formula  space group  system  theory  average volume per atom [Å³ per atom]  measured
SnAuBa  No. 194  -  r2SCAN  32  -
Hg2Mn  No. 191  -  PBE  21  -
W3Ti2As4  No. 84  -  r2SCAN  17  -
MnNiAc2O6  No. 123  -  r2SCAN+U  12  -
iron antimonate  No. 65  -  r2SCAN+U  11  -
SnBi2S5  No. 55  -  r2SCAN  24  -
PaLaBa2O6  No. 225  -  HSE06  18  -
Os3LaSi2  No. 191  -  r2SCAN  17  -
Na6MnCl8  Fm-3m  -  PBE  24  volume 23.59 Å³/atom (diffraction)
FeTi4Si3  No. 140  -  r2SCAN  14  -
CPO2NF2  No. 82  -  r2SCAN+D4  14  volume 14.95 Å³/atom (135 K, diffraction)
PbTc2O6  P4/mmm  -  r2SCAN  13  -
Al5Ir2Ce  No. 71  -  r2SCAN  18  -
Lu3H3Te2Se  No. 156  -  vdW-DF-cx  17  -
NaH2PO4  Fdd2  -  HSE06  10  NaH2PO4 (P21/c): volume 11.51 Å³/atom (diffraction)
LaBa3As3  No. 161  -  HSEsol  32  -
rubidium hexafluorotantalate  No. 182  -  PBE  23  -
Li4Fe3F12  P312  -  r2SCAN+U  10  -
AlLuB2O6  No. 15  -  PBE  9  -
Bi2Zr3Te  No. 194  no spin  r2SCAN  27  -
LiV3O4  I4/mmm  -  r2SCAN  9  -
Cs2InSbBr6  Fm-3m  -  r2SCAN  40  -
MnRb4Se3  No. 194  -  r2SCAN  45  -
GdBO3  Pnma  -  r2SCAN  17  GdBO3 (P63/mmc): volume 12.60 Å³/atom (diffraction)
Os2LaB2  No. 139  -  r2SCAN  16  -
HgAg2S2  No. 12  -  r2SCAN+D4  21  HgAg2S2 (P21/c): volume 20.34 Å³/atom (diffraction)
perovskite potassium nickel trifluoride  -  -  PBE0  13  -
CaAl2Si2-type Mg2BaAs2  -  -  r2SCAN+rVV10  27  -
ThLaSb  No. 129  -  r2SCAN+rVV10  32  -
Fe2F5  No. 15  -  PBE  13  -
Ni11MgH6  No. 164  -  PBE  8  -
AlZr2Si  No. 11  no spin  r2SCAN  19  -